{"formula": "cubic LiCdAuSn", "sg": "F-43m, cubic", "xc": "r2SCAN", "formation energy from the elements [eV per atom]": -0.3}
{"formula": "Eu2ZnSe3", "sg": "I4/mmm", "xc": "PBE", "largest on-site spin moment [μ_B]": 6.488}
{"formula": "zinc-blende HgTe", "xc": "LDA", "V/N [Å3/atom]": 33, "lab value": "volume = 33.70 Å³/atom (diffraction)"}
{"formula": "rhombohedral Hg4ZnSe5", "sg": "R3m, rhombohedral", "case": "+1% strain applied along the [0001] axis", "xc": "Stillinger-Weber (force field)", "V/N [Å3/atom]": 27}